First-principles data

Task: estimate the GLLB-SC result for CdPbSe2 (P3m1) (remark: doubtful).
Answer: hole mass (harmonic mean over directions) 0.661 m_e

Q: What does DFT-PBEsol give for GaInN2 (Cm)?
A: The theoretical band gap is 0.59 eV.
In the lab, In0.5Ga0.5N (alloy, wurtzite, P63mc) shows a band gap of 1.75 eV (film, 295 K, optical absorption).

Q: What does DFT-PBEsol give for GeSiO4 (C2) (+0.75% uniaxial strain along [100]) (remark: doubtful)?
A: The hole mass (harmonic mean over directions) is 4.571 m_e.

Q: What does PET-MAD-S 1.6+D3(BJ) (machine-learned potential) give for Al4TeSe2S (P3m1) (+1.5% shear deformation between [1-100] and [11-20])?
A: The energy relative to the unstrained cell is 0.509 meV/atom and the shear stress is 0.468 GPa.

Q: What does PET-OMAD-S (machine-learned potential) give for AlInTe3 (Cm) (remark: doubtful: it includes the strain energy of another functional's geometry)?
A: The energy of formation is -0.29 eV per atom.

Task: estimate the DFT-PBEsol result for AgPd3Zn4 (R-3m).
Answer: lattice constant a 5.680 Å, lattice constant c 12.33 Å, density 9.959 g/cm³, mean distance to the nearest neighbour 2.629 Å, shortest distance from Ag to its first shell of neighbours 2.629 Å and longest distance from Ag to its first shell of neighbours 2.840 Å

Q: What does PET-OMat-S+D3(BJ) (machine-learned potential) give for Al2TeSe (Cm)?
A: The shear modulus (Hill average) is 16.03 GPa and the Young's modulus (Hill average) is 39.84 GPa.

Q: What does PET-OMAD-S (machine-learned potential) give for NbTaC2 (P-3m1)?
A: The volume is 11.4 Å³ per atom.

Q: What does vdW-DF-cx give for hcp zinc (P63/mmc) (under an applied pressure of 4 GPa)?
A: The density of states within about 0.2 eV of the Fermi level is 0.166 states/eV per atom and the mean Fermi velocity is 14.87 10⁵ m/s.

Task: estimate the DFT (r2SCAN) result for Ni2Pd2SiGe3 (Pm) (uniaxial [100] strain of +3%).
Answer: volume 14.5 Å³ per atom

Task: estimate the PET-OMAD-S (machine-learned potential) result for defect chalcopyrite ZnGa2Se4 (I-4).
Answer: shear modulus (Hill average) 26.90 GPa, Young's modulus (Hill average) 66.16 GPa, elastic constant C11 60.53 GPa, elastic constant C12 27.43 GPa, elastic constant C13 30.63 GPa and elastic constant C33 69.85 GPa

Q: What does DFT-PBE give for ZrHf2GeO8 (Pmm2)?
A: The hole mass (harmonic mean over directions) is 1.391 m_e.